A neutral interstitial fluorine atom (F_i) in In4GaN5 in R3m, #160 (30 atoms per supercell) was studied in TASK, where its net spin magnetic moment per cell equals 1 Bohr magnetons and its maximum local spin moment equals 0.659 Bohr magnetons. A lead-on-tantalum substitution (PbTa) in HfTiTa2Ge2 in I4mm, #107 (substituted fraction x = 1/10) was studied in DFT-r2SCAN, where its density of electronic states g(E) within roughly 0.4 eV on either side of the Fermi level equals 0.471 states/eV per atom. Sr3PdSn3Bi2 in P-62m, #189 was studied in DFT-PBEsol (remark: without LO-TO splitting), where its ω_max(Γ) equals 143 cm-1. Fe2SiGe7As3P5 in P1, #1 was studied in DFT-PBEsol, where its calculated band gap equals 0.60 eV. CsClF2 in Pnnm was studied in DFT-HSE06, where its calculated widest band gap in the vicinity of the Fermi level equals 5.739 eV and its calculated energy gap between occupied and unoccupied states equals 5.739 eV. the (010) La4N2O3 surface in C2/m, #12 (3.7 Å slab) was studied in DFT (LDA), where its electron affinity χ equals 1.78 eV. Within optB88-vdW, a zirconium-on-lanthanum substitution (ZrLa) (site 2 of 3) in La5NS4 in C2/m, #12 (substituted fraction x = 1/15) is found to have a density of electronic states g(E) within roughly 0.4 eV on either side of the Fermi level of 0.397 states/eV per atom. Within optB88-vdW, the (001) K2CdSnS4 surface in I-42m, #121 (6.7 Å slab) is found to have an ionization potential (IP) of 6.25 eV. A mercury-on-copper substitution (HgCu) (next to 4 As and 6 Cu) in CaCu4As2 in R-3m, #166 (substituted fraction x = 1/16) was studied in DFT-PBEsol, where its density of electronic states g(E) within roughly 0.4 eV on either side of the Fermi level equals 0.203 states/eV per atom. Within DFT-HSE06, the (001) surface of KLiO in Cmce (12.8 Å film) is found to have a calculated band gap of 3.23 eV. In the lab, BaMgBiF (P4/nmm) shows a = 4.636, c = 9.86 Å (LaOAgS-type (1111) tetragonal, 293 K, powder XRD). BaMgBiF in P4/nmm, #129 was studied in DFT-r2SCAN, where its a equals 4.677 angstrom and its unit-cell edge length c equals 9.845 angstrom. Within DFT-PBEsol, a neutral fluorine vacancy defect (VF) (1-fold site) in BaAg2TiF8 in P2/m, #10 (36 atoms per supercell, pure elements as reference) is found to have a formation energy E_f of 4.34 eV. Within vdW-DF-cx, a strontium-on-calcium substitution (SrCa) in rock-salt CaO in Fm-3m, #225 (substituted fraction x = 1/27) (remark: doubtful: it includes the strain energy of another functional's geometry) is found to have a ΔE_sub of 0.80 eV. The (110) surface of CaScZnGa in F-43m (7.3 Å film) was studied in DFT-PBEsol, where its vacuum work function equals 3.58 eV. Within r2SCAN+D3(BJ), HfZr3Ti2S4Se8 in P1, #1 is found to have a mixing energy relative to Hf2TiS2Se4 and Zr2TiS2Se4 in the C2/m structure of 0.106 meV atom⁻¹. Sb substituting for Se in Be2SeTe in P-4m2 (1 in 16) was studied in DFT-PBEsol (remark: doubtful: the moment doesn't fit the electron count, so bands are partly filled on this k-mesh), where its net spin magnetic moment per cell equals 0.677 Bohr magnetons and its maximum local spin moment equals 0.092 Bohr magnetons. the (10-10) Fe4Co surface in P-3m1, #164 (8.4 Å slab) was studied in MACE-MPA-0 (machine-learned potential), where its surface energy γ equals 2.12 J/m². the (100) NaHgPS4 surface in I-4, #82 (9.5 Å slab) was studied in HISS (remark: doubtful: the cells may differ in a second way, such as a distortion that only some of them made, so their differences needn't come from the stated change), where its electron affinity χ equals 2.80 eV. A calcium-on-potassium substitution (CaK) (site 1 of 2) in KSe in P-62m, #189 (substituted fraction x = 1/18) was studied in MACE-MPA-0+D3(BJ) (machine-learned potential), where its ΔE_sub equals -1.67 eV. Ba3CaFe2O9 in P-3m1, #164 was studied in DD-PBE0, where its calculated widest band gap in the vicinity of the Fermi level equals 1.748 eV, its calculated energy gap between occupied and unoccupied states equals 1.748 eV and its maximum local spin moment equals 2.373 Bohr magnetons. Within WC, a neutral cesium-on-thallium antisite defect (CsTl) in CsTlBr2 in R-3m, #166 (28 atoms per supercell) is found to have a calculated widest band gap in the vicinity of the Fermi level of 3.377 eV and a calculated energy gap between occupied and unoccupied states of 3.377 eV. The (101) surface of Sc3Ir2Ni in P4/mmm (9.0 Å film) was studied in vdW-DF-cx, where its vacuum work function equals 2.77 eV. Li2BrI in Cm was studied in PET-OMat-S+D3(BJ) (machine-learned potential), where its modulus of rigidity (Hill average) equals 5.92 GPa, its VRH Young's modulus equals 16.19 GPa, its Poisson's ratio (Voigt–Reuss–Hill average) equals 0.367, its polycrystalline longitudinal sound velocity equals 2.888 km/s, its polycrystalline shear wave velocity equals 1.324 km/s and its Debye characteristic temperature from elastic data equals 147.9 K. In experiments on Zn0.8Mg0.2O (alloy, wurtzite, P63mc), the optical gap is 3.75 eV (film, 300 K, nominal composition, Mg fraction 0.1725 by EDX, Tauc plot of absorption). Within GW (G₀W₀@r2SCAN), MgZn4O5 in Immm is found to have a calculated widest band gap in the vicinity of the Fermi level of 3.287 eV and a calculated energy gap between occupied and unoccupied states of 3.287 eV. Within HISS, a sheet of YSiTe3 in P-31m (1 layer) is found to have a calculated band gap of 1.93 eV. Within DFT-PBEsol, the (10-10) surface of ScAgGe in P-62m (19.7 Å film) is found to have a surface energy γ of 1.49 J/m². A neutral As vacancy (site 8 of 8) in Ga3Al5As8 in Pm (32-atom cell) was studied in DFT-r2SCAN, where its average outward movement of the atoms coordinating the defect site equals -0.220 angstrom and its largest host-atom relaxation distance equals 0.243 angstrom. The (100) surface of YRu2Ge2 in I4/mmm (8.4 Å film) was studied in DFT-r2SCAN, where its calculated band gap equals 0.00 eV. Within HISS+SOC, AgZnAsO4 in I-4 is found to have a calculated band gap of 3.66 eV. A neutral indium self-interstitial (In_i) in In2Al2P3As in Fmm2, #42 (32 atoms per supercell) was studied in DFT-HSE06, where its calculated energy gap between occupied and unoccupied states equals 0.000 eV. LaYPdCu in F-43m, #216 was studied in DFT-r2SCAN, where its ΔE_f equals -0.48 eV atom⁻¹. Within SG4, the (010) La8CuSn2 surface in P-1, #2 (12.9 Å slab) (remark: doubtful: it includes the strain energy of another functional's geometry) is found to have a surface energy γ of 1.00 J/m².